GFN1-xTB (tight binding) predicts that Sn2Si3CGe4 in Imm2, no. 44 (under biaxial strain of +2% in the (001) plane) has a volume of 21.9 Å^3/atom. HSE06@PBE gives an isolated sheet of stannous sulfate (strained +1% along both in-plane axes) a computed E_gap of 5.53 eV. DFT (r2SCAN) predicts that ordered Hf0.6Zr0.4N in R-3m, no. 166 (remark: doubtful: it includes the strain energy of another functional's geometry) has a ΔEf of -1.91 eV per atom. DFT-LDA predicts that InGa2N3 in P3m1, no. 156 has a bulk modulus K of 176 GPa. DFT (PBEsol) gives GaAlAsSb in R3m (+0.8% biaxial strain in the (0001) plane) a volume of 26.3 Å^3/atom. MS2 predicts that Cs2Pb2Cl3Br3 in Pmm2, no. 25 has a reciprocal of the direction-averaged inverse hole effective mass of 0.187 m_0. SevenNet-0 (machine-learned potential) predicts that hexagonal iron telluride (remark: doubtful: it relaxed to a cell whose proportions differ from the given one's by over 8%) has a volume of 18.3 Å^3/atom. In experiments on it, the volume is 17.67 Å³/atom (diffraction). DFT (r2SCAN) predicts that Cu6Al5 in C2/c, no. 15 (under biaxial strain of +3% in the (001) plane) has a computed E_gap of 0.00 eV. DFT (r2SCAN) predicts that NiAs-type nickel(II) telluride in P63/mmc, no. 194 has a mean magnitude of the group velocity on the Fermi surface of 5.071 10⁵ m/s. DFT-LDA predicts that In5AlBi6 in P-4m2 has a bulk modulus K of 42 GPa. EAM (force field) gives FeCo2Pd in Pmm2, no. 25 a volume of 12.2 Å^3/atom. DFT (PBE) predicts that Tb2NiGa12 in P4/nbm has a cell length a of 6.012 angstrom and a unit-cell parameter c of 15.42 angstrom. RPBE predicts that AlMn in Pm-3m (remark: not the ground state) has a magnetic moment per atom of 0.00 μB per atom. DFT (PBEsol) predicts that In2AlAs3 in P3m1, no. 156 (in the unit cell of In2AlSb3) has a nearest-neighbor distance averaged over all atoms of 2.722 angstrom and an average distance from the As site to its 4 nearest neighbors of 2.772 angstrom. DFT-LDA predicts that ordered Hg0.5Zn0.5Se in R3m, no. 160 (remark: without LO-TO splitting) has an ω_max(Γ) of 217 cm^-1. DFT-LDA gives BaSrCuO3 in Imm2, no. 44 (remark: doubtful: it includes the strain energy of another functional's geometry) a ΔEf of -2.28 eV per atom. PBE+D3(BJ) predicts that NbMoS2Se2 in Cm, no. 8 has an average distance from the Mo site to its 6 nearest neighbors of 2.478 angstrom. PW91 predicts that BaFe2TiO6 in P4/mmm has a magnetic moment per atom of 0.64 μB per atom. DFT (PBE) gives In2Ga2SeTe3 in Fmm2, no. 42 (under biaxial strain of -2.25% in the (001) plane) a total energy per atom referenced to zero strain of 5.418 meV atom⁻¹ and an average in-plane normal stress (+ tensile, − compressive) of -1.302 GPa. DFT-LDA predicts that ZrGeTe4 in Cmc21, no. 36 (-3.6% strain applied along the [001] axis) has a computed E_gap of 0.29 eV. In experiments on ZrGeTe4 (Cmc21), the optical gap is 0.5 eV (roughly, an indirect gap, at room temperature, from a Tauc plot, on bulk flakes). MS2 gives InAlO3 in Cm (+1.6% biaxial strain in the (010) plane) a computed min. direct gap of 2.192 eV. vdW-DF2 gives NiAg in R-3m, no. 166 (remark: doubtful) a density of states N(E) averaged over approximately EF ± 0.2 eV of 1.167 states/eV per atom and a degree of spin polarisation around EF of -62.77 %. LDA+U gives lead titanate in I4/mcm, no. 140 (remark: doubtful: it includes the strain energy of another functional's geometry) a relative energy vs. the Pm-3m polymorph of -0.83 meV atom⁻¹. DFT (PBEsol) gives YSc2In2N5 in Cm (+1% biaxial strain in the (001) plane) a reciprocal of the direction-averaged inverse hole effective mass of 0.709 m_0, a total energy per atom referenced to zero strain of 2.555 meV atom⁻¹ and an average in-plane normal stress (+ tensile, − compressive) of 3.412 GPa. MACE-MPA-0 (machine-learned potential) predicts that Mn6IrNiN2 in P4/mmm, no. 123 has a bulk modulus K of 118 GPa. PBE0@PBE predicts that SnWO5 in Pmn21, no. 31 (under biaxial strain of -1.5% in the (010) plane) has a computed min. direct gap of 3.687 eV. SevenNet-l3i5 (machine-learned potential) predicts that NaCl-type barium sulfide ((001) biaxial strain, ε∥ = +1.5%, ε⊥ = 0) has a total energy per atom referenced to zero strain of 4.407 meV atom⁻¹ and an average in-plane normal stress (+ tensile, − compressive) of 1.328 GPa. PBEsol+D3 gives Al3SbAs2 in P3m1 (-4.5% biaxial strain in the (0001) plane, other dimensions held) a total energy per atom referenced to zero strain of 55.88 meV atom⁻¹ and an average in-plane normal stress (+ tensile, − compressive) of -8.814 GPa. DFT (PBE) predicts that a sheet of Li3ScGa2S6 has an electron affinity (EA) of 4.52 eV. GW (G₀W₀@PBE) predicts that 2H-gallium phosphide (under biaxial strain of +1% in the (0001) plane) has a computed min. direct gap of 1.721 eV. Experiment gives GaP (P63mc) a band gap of 2.19 eV (nanostructure, film, 10 K, photoluminescence excitation). PW91 predicts that Ir3MnN in Pm-3m (remark: not the ground state) has a density of states N(E) averaged over approximately EF ± 0.2 eV of 0.855 states/eV per atom, a degree of spin polarisation around EF of -5.27 % and a maximum local spin moment of 3.913 μB. DFT (PBEsol) gives FeB-type LaSi in Pnma a largest La–ligand distance in the first coordination shell of 3.260 angstrom.